PET-OMAD-S (machine-learned potential) gives ordered ZnS0.75Se0.25 [P3m1] a volume of 20.0 Å³/atom.
DFT-PBE gives ordered Ta0.5Nb0.5Co3 [P4/mmm] (at 4 GPa) a volume of 11.8 Å³/atom.
DFT-PBEsol predicts that LaNbO4 [Cmmm] (at 1.5 GPa) has a volume of 14.4 Å³/atom. Experimentally, LaNbO4 (C2/c) at ambient pressure has a volume of 13.95 Å³/atom (diffraction).
DFT-PBEsol predicts that IrCu7 [P4/mmm] (-1.5% uniaxial strain along [110]) has a volume of 11.8 Å³/atom.
WC gives Mo [Im-3m] a volume of 15.5 Å³/atom. Measurements on it find a volume of 15.57 Å³/atom (diffraction).
DFT-PBE gives ordered CsBr0.5I0.5 [P4/mmm] (-0.5% biaxial strain in the (001) plane) a volume of 46.0 Å³/atom.
DFT-PBEsol gives AlCNi3 [Pm-3m] a volume of 10.4 Å³/atom.
rev-vdW-DF2 predicts that ZrSSe [P3m1] has a volume of 23.8 Å³/atom.